Simulation summary

When cubic Ga3GeRh4 (Im-3m, cubic) is calculated with DFT-r2SCAN, the energy of formation is -0.6 eV/atom.
We ran DFT-PBE on B2 CdLa and found that its energy of formation is -0.3 eV/atom.
When orthorhombic dicesium disulfide (Immm, orthorhombic) is calculated with r2SCAN+rVV10, the energy of formation is -1.1 eV/atom.
We ran DFT-r2SCAN on M'-YTaO4 (P2/c) and found that its energy of formation is -3.6 eV/atom. Experimentally, it has a formation enthalpy of -2067 kJ/mol (M' monoclinic, powder, 298 K, oxide melt solution calorimetry with literature oxide enthalpies).
When tetragonal MgNi2Sr2 (P4/mbm, tetragonal) is calculated with DFT-r2SCAN, the energy of formation is 0.1 eV/atom.
We ran DFT-r2SCAN on AlCu2Mn Heusler alloy (Fm-3m, cubic) and found that its energy of formation is -0.2 eV/atom.
When orthorhombic Ba3Cd2O9Zn4 (Immm, orthorhombic) is calculated with DFT-r2SCAN, the energy of formation is -1.9 eV/atom.
When rhombohedral tungsten(IV) sulfide is calculated with r2SCAN+rVV10, the energy of formation is -0.9 eV/atom. In the lab, WS2 (hexagonal, P63/mmc) shows a formation enthalpy of -259.4 kJ/mol (298 K).
We ran DFT-r2SCAN on orthorhombic Bi2F7Rb (Pmmn, orthorhombic) (spin polarization neglected) and found that its energy of formation is -2.7 eV/atom.
When C14 Laves phase Re2Sc is calculated with DFT-PBE, the energy of formation is -0.3 eV/atom.
We ran r2SCAN+rVV10 on Sc3SnB (Pm-3m) and found that its energy of formation is -0.7 eV/atom.
When ScCoSb (F-43m) is calculated with DFT-r2SCAN, the energy of formation is -0.6 eV/atom.
We ran r2SCAN+D4 on monoclinic Br2Cl3GeY (P21/m, monoclinic) and found that its energy of formation is -1.7 eV/atom.
We ran DFT-r2SCAN on tetragonal barium metaborate (I422, tetragonal) and found that its energy of formation is -2.6 eV/atom.
When PdP2 (Pa-3) is calculated with DFT-r2SCAN, the energy of formation is -0.4 eV/atom.
We ran DFT-r2SCAN on tetragonal LaMg2Si2 (P4/mmm, tetragonal) and found that its energy of formation is -0.5 eV/atom.